Ga6SbPSe4 (C2/m); PBE+D3(BJ) (remark: doubtful: it includes the strain energy of another functional's geometry); formation energy from the elements: -0.3 eV atom⁻¹
tetragonal MnI2 (#123); MACE-MPA-0 (machine-learned potential) (remark: not the ground state; doubtful: it includes the strain energy of another functional's geometry); formation energy from the elements: -0.3 eV atom⁻¹ [measured: MnI2 (P-3m1): formation enthalpy = -243 kJ/mol (298 K)]
AlN, +2% axial strain along [0001] at fixed cross-section; PET-OMat-S (machine-learned potential); E(ε) − E(0): 4.725 meV per atom; uniaxial stress σ (positive in tension): 7.128 GPa
HfTi3O8 (Immm); DFT-PBEsol; maximum first-shell O–neighbour separation r_max: 2.056 Å
Hf4TiC5 (R-3m); SevenNet-l3i5 (machine-learned potential); volume per atom: 12 A^3/atom
tetragonal Re3Mn3In2C2 (#115); DFT (r2SCAN) (remark: not the ground state; doubtful); formation energy from the elements: 0.1 eV atom⁻¹
MnO2 (P42nm); hybrid DFT (HSE06); maximum local spin moment: 2.904 Bohr magnetons [measured: MnO2 (P42/mnm): ordered moment = 2.34 μB (for Mn)]
rhombohedral ScAuH2F2 (#160), P = 1.5 GPa; MACE-MPA-0+D3(BJ) (machine-learned potential); volume per atom: 12 A^3/atom
InB3N4 (C2/m); r2SCAN+rVV10; electronic density of states near the Fermi level (within about 0.4 eV): 0.089 states/eV per atom
trigonal ZrTe2 (#164), +2.25% isotropic strain within the (0001) plane; optB88-vdW (remark: without LO-TO splitting); highest optical phonon frequency at Γ: 200 cm⁻¹
orthorhombic Mg2Cd2SeTe3 (#38), +1% [001] uniaxial strain; hybrid DFT (HSE06); computed direct band gap: 1.920 eV
trigonal Ga2Al2N3As (#156); DFT-PBE; crystallographic density Dx: 4.755 g cm⁻³; average nearest-neighbor distance ⟨dNN⟩: 2.014 Å; a: 3.303 Å; unit-cell parameter c: 11.47 Å; mean bond length between the As site and its 4 nearest neighbours: 2.402 Å
TaSnTe4, nanosheet; DFT-PBEsol (remark: doubtful); electronic density of states near the Fermi level (within about 0.2 eV): 0.395 states/eV per atom
rhombohedral Bi2MnFeO6 (#146); DFT-PBEsol; formation energy from the elements: -1.4 eV atom⁻¹
rhombohedral YbZnS2 (#166), P = 8 GPa; DFT-PBE; volumetric strain: -8.592 %
tetragonal FeCo2Ni (#123); DFT-PBE; electronic density of states near the Fermi level (within about 0.2 eV): 0.911 states/eV per atom; mean Fermi speed: 3.105 10⁵ m/s; spin polarization around the Fermi energy: -65.90 %; maximum local spin moment: 2.675 Bohr magnetons; ħω_p (directional average): 6.253 eV; bare in-plane plasma frequency ωp,ab: 6.164 eV
SiO2 (Fd-3m), +2.4% uniaxial strain along [001]; PBE+D3(BJ) (remark: doubtful); hole effective mass mh* harmonically averaged over directions: 1.326 m0
VSnSe4, nanosheet; DFT-PBEsol (remark: doubtful); electronic density of states near the Fermi level (within about 0.2 eV): 0.465 states/eV per atom; spin polarization around the Fermi energy: 45.98 %; maximum local spin moment: 0.822 Bohr magnetons
monoclinic TaNb2Se6 (#12); DFT-PBEsol; computed E_gap: 0.0 eV
rhombohedral GeSb2Se4 (#166); DFT (r2SCAN) (remark: doubtful); electronic density of states near the Fermi level (within about 0.2 eV): 0.216 states/eV per atom
hexagonal AuGaSeTe (#187); DFT (LDA); electronic density of states near the Fermi level (within about 0.2 eV): 0.405 states/eV per atom
orthorhombic ordered W0.5Mo0.5Si2 (#67); LAK; electronic density of states near the Fermi level (within about 0.4 eV): 0.080 states/eV per atom
B2 NiAl (Pm-3m); DFT-PBE; bulk modulus B0: 160 GPa [measured: bulk modulus = 166 GPa]
orthorhombic InGaAsSb (#25), +1.2% isotropic strain within the (100) plane; PET-MAD-S 1.6 (machine-learned potential); E(ε) − E(0): 2.586 meV per atom; mean biaxial stress (tension positive): 1.211 GPa